Computed values

crystal & space group & case & method & remark & result & experiment \\
\hline
VTi$_2$SiC$_4$ & P3m1, No. 156 & - & r2SCAN+SOC & - & density of states within about 0.2 eV of the Fermi level 0.321 states/eV per atom & - \\
Hf$_2$TaNb$_5$S$_{12}$ & P1, No. 1 & - & HSE06 & - & density 5.450 g/cm³; mean distance to the nearest neighbour 2.435 Å; lattice constant a 7.803 Å; lattice constant b 7.803 Å; lattice constant c 7.809 Å; mean distance from Hf to its 6 nearest neighbours 2.506 Å & - \\
Ba2CoO3 & Immm & - & HISS & doubtful & computed band gap 3.02 eV & - \\
InSb$_3$SeTe$_5$ & R3m, No. 160 & with the lattice vectors of BiSb$_3$SeTe$_5$ & rVV10 & - & lowest optical phonon at the zone centre (negative if imaginary) 12.15 cm⁻¹ & - \\
K$_3$La$_3$S$_3$TeSe$_2$ & Cm, No. 8 & - & PBEsol & - & bulk modulus 35 GPa & - \\
Li$_2$AgPO$_4$ & I-42m, No. 121 & - & PBEsol & - & lowest optical phonon at the zone centre (negative if imaginary) 83.97 cm⁻¹; mean electronic relative permittivity 3.293; mean lattice thermal conductivity at 300 K 3.603 W/(m K); lattice thermal conductivity across the c axis at 300 K 3.956 W/(m K); lattice thermal conductivity along the c axis at 300 K 2.896 W/(m K); mean lattice thermal conductivity at 300 K with a single isotope of each element 3.629 W/(m K) & - \\
CaScSb & P4/nmm, No. 129 & - & rMS-RPBEl & - & density of states within about 0.2 eV of the Fermi level 0.865 states/eV per atom & - \\
NbSiC$_2$ & R3m, No. 160 & - & PET-MAD-S 1.6 (machine-learned potential) & without LO-TO splitting & highest zone-center phonon frequency 770 cm⁻¹ & - \\
zinc-blende InSb & - & uniaxially strained by -2% along [110] & PBEsol & - & energy relative to the unstrained cell 2.357 meV/atom; uniaxial stress, positive in tension -1.137 GPa & - \\
AgGa$_2$AsSe$_2$ & I-4m2, No. 119 & - & BEEF-vdW & - & formation energy -0.40 eV per atom & - \\
In$_3$AlPAs$_3$ & Cm, No. 8 & - & optPBE-vdW & - & computed band gap 0.00 eV & - \\
Na$_2$S$_3$ & Fdd2, No. 43 & - & rev-vdW-DF2 & - & hole mass (harmonic mean over directions) 2.150 m_e & - \\
MoRh2Pt & Cmmm & - & PBEsol+DMFT & - & largest lasting moment of a d shell in the paramagnet 0.331 μB; largest instantaneous moment of a d shell 1.826 μB; mass enhancement of the quasiparticles 1.199 & - \\
WO$_2$ & Fm-3m, No. 225 & pressure: 5 GPa & MS2 & - & computed band gap 0.00 eV & - \\
Ga5Sb3Se3 & Pmm2 & - & r2SCAN & - & volume 28.1 Å³ per atom & - \\
MgFeNi2C & P4/mmm & -1% uniaxial strain along [100] & PBEsol+DMFT & - & computed band gap 0.00 eV & - \\
TiTaIr$_2$ & Pm, No. 6 & - & optB88-vdW & - & formation energy -0.74 eV per atom & - \\
orthorhombic RuB$_2$ & - & - & PET-OMAD-S (machine-learned potential) & - & volume 8.8 Å³ per atom & volume = 8.97 Å³/atom (diffraction) \\
rutile MoO$_2$ & P4$_2$/mnm, No. 136 & - & PBEsol & - & lattice constant a 4.619 Å; lattice constant c 3.158 Å; density 6.307 g/cm³; mean distance to the nearest neighbour 1.992 Å & a = 4.847, c = 2.814 Å (diffraction); MoO2 (monoclinic (distorted rutile), P21/c): density = 6.5 g/cm³ \\
zircon-type ScVO4 & I41/amd & at 6 GPa & r2SCAN & - & lowest optical phonon at the zone centre (negative if imaginary) 68.40 cm⁻¹; mean electronic relative permittivity 4.700; long-wavelength refractive index (mean over directions) 2.168; birefringence (extraordinary less ordinary index) 0.181 & - \\
Zr$_3$VN$_4$ & Pmm2, No. 25 & - & SevenNet-0 (machine-learned potential) & - & lowest optical phonon at the zone centre (negative if imaginary) 111.1 cm⁻¹ & - \\
AuAg$_4$In & P3m1, No. 156 & - & PET-OMAD-S (machine-learned potential) & - & elastic constant C44 33.93 GPa; Poisson's ratio (Hill average) 0.379; longitudinal speed of sound in a polycrystal 3.498 km/s; transverse speed of sound in a polycrystal 1.543 km/s; elastic Debye temperature 199.2 K & - \\
triclinic CaGe$_2$O$_5$ & - & (100) in-plane biaxial strain of -2% & r2SCAN & - & lowest optical phonon at the zone centre (negative if imaginary) 105.3 cm⁻¹ & - \\
C$_3$GeSi$_6$ & R3m, No. 160 & - & GFN1-xTB (tight binding) & - & bulk modulus 118 GPa & - \\
NaRbTe & P-62m, No. 189 & - & N12 & - & volume 40.2 Å³ per atom & - \\
LiSrP & P4/nmm, No. 129 & - & SOGGA & - & mean electron effective mass 0.17 electron masses & - \\
SnS$_2$ & Pnnm, No. 58 & with the lattice vectors of PbS$_2$ & LDA & doubtful: the gap is so narrow that the bands may be crossed or inverted & computed smallest direct gap 0.416 eV & unstrained SnS2 (CdI2 type (C6), P-3m1): smallest direct gap = 2.88 eV (direct transition, optical absorption) \\
GaAlB$_3$N$_5$ & R3m, No. 160 & (0001) plane strained biaxially by +1.5%, remaining dimensions unchanged & SevenNet-l3i5 (machine-learned potential) & - & energy relative to the unstrained cell 7.039 meV/atom; mean in-plane stress, positive in tension 9.108 GPa & - \\
Ta2HfC3 & Immm & - & rev-vdW-DF2 & - & formation energy -0.84 eV per atom & - \\
Al$_3$BP$_3$N & Pmm2, No. 25 & - & PBEsol & - & volume 15.5 Å³ per atom & - \\
BaCdGa$_2$Al & I-4m2, No. 119 & - & MS2 & doubtful: it includes the strain energy of another functional's geometry & formation energy -0.39 eV per atom & - \\
Ag2WS4 & I-42m & +2% uniaxial strain along [100] & HSE06 & - & computed smallest direct gap 2.490 eV & - \\